Computed values

According to r²SCAN+SOC, AlGa4LuP6 (P3m1) has a V/N of 22 Å³/atom.

According to PBEsol, Cd$_{3}$Mg$_{3}$Se$_{2}$Te$_{4}$ (No. 156) (-0.5% biaxial strain in the (0001) plane) has a V/N of 31 Å³/atom.

According to HSE06, TiTa$_{2}$Si$_{3}$C$_{6}$ (No. 156) has a V/N of 12 Å³/atom.

At the HSE06 level, Ca2Mg3InZn4 (C222) shows a V/N of 23 Å³/atom.

At the r²SCAN-L level, GaPd$_{2}$SrP (No. 107) shows a V/N of 19 Å³/atom.

At the PBEsol level, AlZnPO (No. 29) shows a V/N of 15 Å³/atom.

At the MS-B86bl level, NiAs-type SnCu (P63/mmc) (-1% biaxial strain in the (0001) plane) shows a V/N of 18 Å³/atom. In experiments on unstrained SnCu (P63/mmc), the volume is 19.33 Å³/atom (diffraction).

At the HISS level, RhHgF$_{6}$ (No. 148) shows a V/N of 15 Å³/atom.

According to PET-MAD-S 1.6 (machine-learned potential), Hg$_{3}$SSe$_{2}$ (No. 156) has a V/N of 29 Å³/atom.

According to PBEsol, Nb$_{3}$Ti$_{3}$Si$_{4}$ (No. 38) has a V/N of 15 Å³/atom.

At the r²SCAN+D3(BJ) level, TeCl$_{3}$ (No. 8) (at 6 GPa) shows a V/N of 24 Å³/atom.

According to HSE06, Ga$_{2}$Ni$_{3}$Ba (No. 191) has a V/N of 17 Å³/atom.

At the PBEsol level, Al$_{6}$VTi (No. 123) shows a V/N of 15 Å³/atom.

According to r2SCAN, Al$_{2}$Os$_{2}$NdB (No. 123) has a V/N of 17 Å³/atom.

According to BLYP, InNiRuSc (No. 216) has a V/N of 17 Å³/atom.

At the PBEsol level, Pd$_{2}$Ta$_{3}$ (No. 139) (-1% biaxial strain in the (001) plane) shows a V/N of 16 Å³/atom.

According to SevenNet-l3i5 (machine-learned potential), InAuZr (No. 186) has a V/N of 22 Å³/atom.

According to SevenNet-0 (machine-learned potential), palmierite-type Ba3Nb2O8 (R-3m) (-1% biaxial strain in the (10-10) plane) has a V/N of 18 Å³/atom. Experiment gives unstrained Ba3Nb2O8 (R-3m) a volume of 17.29 Å³/atom (diffraction).

According to PBEsol, ordered In$_{0.8}$Al$_{0.2}$As$_{0.8}$Sb$_{0.2}$ (No. 160) has a V/N of 28 Å³/atom.

At the MACE-MPA-0 (machine-learned potential) level, Co$_{2}$RuV (No. 123) shows a V/N of 12 Å³/atom.

According to LDA, ScInO$_{3}$ (No. 161) has a V/N of 12 Å³/atom.

According to r2SCAN, Pt$_{5}$Pd$_{3}$ (No. 38) has a V/N of 15 Å³/atom.

At the PBEsol level, MoZr$_{2}$C (No. 187) shows a V/N of 16 Å³/atom.

According to SevenNet-l3i5 (machine-learned potential), cubic inverse perovskite Sr$_{3}$GeO has a V/N of 26 Å³/atom. As measured, Sr3GeO (Pnma) has a volume of 25.73 Å³/atom (diffraction).

According to HSE06, ordered Ba$_{0.5}$Sr$_{0.5}$Ta$_{2}$O$_{6}$ (No. 10) has a V/N of 14 Å³/atom.

According to HSE06, CoMo (No. 123) (-1% biaxial strain in the (001) plane) has a V/N of 12 Å³/atom.

At the r2SCAN level, GaNi$_{6}$Nb (No. 187) shows a V/N of 12 Å³/atom.

At the Stillinger-Weber (force field) level, Zn$_{2}$HgCd$_{3}$Te$_{6}$ (No. 156) (at 0.5 GPa) shows a V/N of 32 Å³/atom.

According to rev-vdW-DF2, 3R-MoSe$_{2}$ (No. 160) (-1.2% biaxial strain in the (0001) plane) has a V/N of 20 Å³/atom.

According to vdW-DF2, Al$_{2}$AuNi (No. 160) has a V/N of 17 Å³/atom.

At the r2SCAN level, ZnCaSrTe$_{3}$ (No. 63) shows a V/N of 32 Å³/atom.

At the PBEsol level, L12 SnPt$_{3}$ (No. 221) shows a V/N of 16 Å³/atom. Experimentally, it has a volume of 16.00 Å³/atom (diffraction).